When YNiSi in P4/nmm is calculated with hybrid DFT (HSE06), the atomic volume is 18 Å^3/atom. We ran DFT (LDA) on Cu$_{3}$Ge in P6$_{3}$/mmc, no. 194 and found that its atomic volume is 12 Å^3/atom. We ran DFT (r2SCAN) on HfN$_{6}$Nb$_{5}$ in P$\bar{6}$m2, no. 187 and found that its atomic volume is 11 Å^3/atom. When antiperovskite InNSc$_{3}$ in Pm$\bar{3}$m, no. 221 (uniaxial strain ε = -1% along [111]) is calculated with mBEEF, the atomic volume is 18 Å^3/atom. Experiment gives unstrained InNSc3 (Pm-3m) a volume of 17.60 Å³/atom (diffraction). When As$_{2}$NaO$_{7}$Y in C2, no. 5 (uniaxial strain ε = -1% along [100]) is calculated with DFT-PBEsol, the atomic volume is 14 Å^3/atom. We ran PET-OMat-S (machine-learned potential) on AsGa$_{2}$In$_{2}$N$_{3}$ in Pmm2, no. 25 and found that its atomic volume is 16 Å^3/atom. We ran r2SCAN+rVV10 on YInI4 in C2/m and found that its atomic volume is 43 Å^3/atom. When beryllium telluride in F$\bar{4}$3m, no. 216 is calculated with DFT (r2SCAN), the atomic volume is 23 Å^3/atom. When Ba$_{2}$LaO$_{6}$Ta in R$\bar{3}$, no. 148 is calculated with r2SCAN+D3(BJ), the atomic volume is 16 Å^3/atom. When Lu$_{2}$SbZn in Amm2, no. 38 is calculated with r2SCAN-L, the atomic volume is 24 Å^3/atom. When RuSr$_{2}$ in Fm$\bar{3}$m, no. 225 is calculated with DFT (r2SCAN), the atomic volume is 31 Å^3/atom. We ran DFT (r2SCAN) on TaCrC in P3m1 (-0.75% biaxial strain in the (11-20) plane) and found that its atomic volume is 12 Å^3/atom.